Calculated properties

Q: What does LAK give for a 2D form of PbTe?
A: The electron affinity is 3.1 eV.

Q: What does DFT (PBE) give for CsKNO8I in I-4m2 (-1.2% uniaxial strain along [110])?
A: The strain energy E_s is 0.018 meV atom⁻¹ and the uniaxial stress (tension positive) is -0.160 GPa.

Task: estimate the DFT (PBE) result for AlGaNAs in Pmm2 (+1.5% biaxial strain parallel to (001)).
Answer: longest As–X distance (X = first-shell neighbor) 2.416 Å and lattice strain Δd/d_0 of the (001) planes -1.815 %

Q: What does DFT (r2SCAN) give for a 2D form of ScTeCl?
A: The IP is 7.3 eV.

Q: What does PBE+D3(BJ) give for W4Se5Te3 in P3m1?
A: The cell volume per atom is 21 Å³ per atom.

Q: What does DFT (r2SCAN) give for a 2D form of FeSe (uniaxial strain ε_xx = +1%, x ∥ shortest lattice vector) (remark: doubtful)?
A: The work function Φ is 4.5 eV.

Task: estimate the DFT (PBEsol) result for CoBa2Si2O7 in P-421m (↑↓↑↓ spin stacking of (100) planes).
Answer: ρ 4.579 g/cm^3 and average nearest-neighbor distance 1.831 Å

Experiment gives Sn (I41/amd) a longitudinal speed of sound of 3320 m/s (298 K, rolled) and a transverse speed of sound of 1.67 km/s (298 K). Experiment gives Sn (white, I41/amd) a Debye temperature of 199 K (calorimetric).
Task: estimate the DFT (r2SCAN) result for bct Sn in I4/mmm (optimized from an Immm cell).
Answer: polycrystalline longitudinal elastic wave velocity v_l 3.016 km/s, polycrystalline shear wave velocity 1.264 km/s and Θ_D (elastic) 141.5 K

Q: What does PET-OMat-S (machine-learned potential) give for Ti3HfCP3 in R3m (-3% uniaxial strain along [0001])?
A: The cell volume per atom is 15 Å³ per atom.

Q: What does Stillinger-Weber (force field) give for wurtzite ZnS in P63mc (-1.2% strain applied along the [11-20] axis)?
A: The strain energy E_s is 0.618 meV atom⁻¹ and the uniaxial stress (tension positive) is -0.857 GPa.

Task: estimate the optB86b-vdW result for a sheet of NbMoS4.
Answer: work function Φ 6.2 eV

Experiment gives AlCu (C2/m) a volume of 14.03 Å³/atom (diffraction).
Task: estimate the DFT (PBE) result for AlCu in Pm-3m.
Answer: cell volume per atom 13 Å³ per atom

Q: What does PBE+D4 give for Sr2AlSbO6 in Fm-3m?
A: The cell volume per atom is 12 Å³ per atom.

Experiment gives RbI (Fm-3m) an electron mass of 0.365 mₑ (the bare band mass, the polaron's being 0.72).
Task: estimate the PBE+SOC result for rock-salt RbI in Fm-3m.
Answer: effective mass of electrons 0.34 m0

In experiments on unstrained TiO2 (P42/mnm), the volume is 10.38 Å³/atom (diffraction).
Task: estimate the DFT (PBEsol) result for rutile TiO2 in P42/mnm (-0.5% biaxial strain parallel to (001)).
Answer: cell volume per atom 10 Å³ per atom

Task: estimate the DFT (PBEsol) result for a 2D form of Zr2Se3S (in-plane strain: +1.5%, biaxial).
Answer: average nearest-neighbor distance 2.619 Å, vertical distance between the top and bottom atoms 3.148 Å, shortest Zr–neighbor distance in the first coordination shell 2.553 Å and longest Zr–X distance (X = first-shell neighbor) 2.702 Å